Calculated properties

CdZn3SiO6 (R3m) by PBEsol0+SOC => calculated energy gap 2.58 eV
triclinic HfS₂Se₂Ti (P1) by PET-OMAD-S+D3(BJ) (machine-learned potential) => cell volume per atom 19.7 Å^3/atom
tetragonal Au₂Cl₄Zn (I4̄) by DFT (r2SCAN) => hole conductivity effective mass (directional harmonic mean) 2.561 m0, largest normal-mode wavenumber at the simulation cell's Brillouin-zone center 277.1 cm-1
MgCdS2 (P-4m2), -1.2% biaxial strain in the (001) plane by DFT (r2SCAN) => cell volume per atom 23.8 Å^3/atom
rhombohedral AgAlS₂ (R3̄m) by DFT (r2SCAN) => cell volume per atom 19.6 Å^3/atom [measured: AgAlS2 (P3m1): volume = 18.14 Å³/atom (diffraction)]
monoclinic CdKNaS₂ (P2/c) by DFT (r2SCAN) (remark: without LO-TO splitting) => ω_max(Γ) 332 cm-1
tetragonal GeLuS (P4/nmm) by hybrid DFT (HSE06) => lowest zone-center optical phonon frequency (negative if imaginary) -59.72 cm-1
Nb2TiSiC4 (P3m1), +1.5% shear strain between [1-100] and [0001] by LDA+SOC => DOS within ~0.2 eV of E_F 0.487 states/eV per atom
cubic SeTi (Pm3̄m) by PBEsol+DMFT => largest lasting magnetic moment of any d shell in the paramagnetic regime 0.119 μ_B, maximum instantaneous local moment of a d shell 1.545 μ_B, quasiparticle mass enhancement 1.242
rhombohedral FrI₂Tl (R3̄m) by DFT (r2SCAN) => cell volume per atom 52.4 Å^3/atom
RbAgSe (P63/mmc) by hybrid DFT (HSE06) => calculated energy gap 1.04 eV
Co3Al2Ge (Cmmm) by PET-OMat-S (machine-learned potential) => cell volume per atom 11.8 Å^3/atom
t-LaNbO₄ by DFT-PBEsol => heat of formation -3.20 eV/atom
GaAlAs2 (P3m1) by hybrid DFT (HSE06) => calculated energy gap 1.60 eV
CsBrCl2 (R-3m) by hybrid DFT (HSE06) => elastic Debye temperature θ_D 118.3 K
orthorhombic Bi₄O₄Se₃ (Amm2) by mTASK => calculated energy gap 1.59 eV
monoclinic AgAuBa₂O₄ (C2/m) by rev-vdW-DF2 => lowest zone-center optical phonon frequency (negative if imaginary) 38.94 cm-1
cubic AlPd (Pm3̄m), on the lattice of PdCu by DFT (r2SCAN) => DOS within ~0.2 eV of E_F 0.288 states/eV per atom, average Fermi velocity 11.12 10⁵ m/s
tetragonal BLiO₄Sn (I4̄) by optPBE-vdW => shear modulus (VRH average) 41.08 GPa, VRH Young's modulus 105.5 GPa, c11 142.9 GPa, c12 48.25 GPa, c13 62.42 GPa
orthorhombic BNiW (Cmcm) by DFT-PBEsol (remark: without LO-TO splitting) => ω_max(Γ) 754 cm-1
tetragonal BaCaO₆RuSr (I4̄) by DFT (r2SCAN) => heat of formation -2.41 eV/atom
orthorhombic PtRhVW (Pmmm) by PBEsol+DMFT => largest lasting magnetic moment of any d shell in the paramagnetic regime 0.187 μ_B, maximum instantaneous local moment of a d shell 1.847 μ_B, quasiparticle mass enhancement 1.149
tetragonal Cu₃V (I4/mmm), on the lattice of VNi3 by DFT-PBEsol => DOS within ~0.2 eV of E_F 1.019 states/eV per atom, average Fermi velocity 2.054 10⁵ m/s, spin polarization around the Fermi energy 9.03 %, maximum spin magnetic moment on a single atom 0.503 μ_B, intraband plasma frequency ω_p (isotropic average) 3.648 eV, Drude ħω_p (ab-plane component) 4.045 eV
monoclinic Br₄InKRb₂ (P2/m) by DFT-PBEsol => lowest zone-center optical phonon frequency (negative if imaginary) 28.55 cm-1, ⟨ε_∞⟩ 3.196, static refractive index n(0) averaged over directions 1.788
tetragonal Cu₂Ga₂Y (I4/mmm) by DFT (r2SCAN) => heat of formation -0.46 eV/atom
tetragonal Al₅CoTa (P4/mmm) by hybrid DFT (HSE06) => compression modulus 139 GPa
orthorhombic AlFeRe₂ (Pmmm) by DFT-PBEsol => cell volume per atom 13.3 Å^3/atom
cubic NiTi₃ (Pm3̄n) by DFT-PBEsol (remark: without LO-TO splitting) => ω_max(Γ) 299 cm-1
monoclinic O₆SrV₂ (C2/m), +1.6% biaxial strain in the (010) plane by r²SCAN0 => calculated energy gap 5.16 eV
orthorhombic CaSe₄TeZn₄ (Imm2), +1.5% shear strain between [100] and [010] by DFT (r2SCAN) (remark: without LO-TO splitting) => ω_max(Γ) 278 cm-1
KCu4P3 (R-3m) by optB86b-vdW => heat of formation -0.12 eV/atom
trigonal Ag₂MgNi₃ (P3̄m1) by DFT-PBEsol => DOS within ~0.2 eV of E_F 0.550 states/eV per atom, shear modulus (VRH average) 40.24 GPa, VRH Young's modulus 110.2 GPa, c11 244.8 GPa, c12 106.4 GPa, c13 71.49 GPa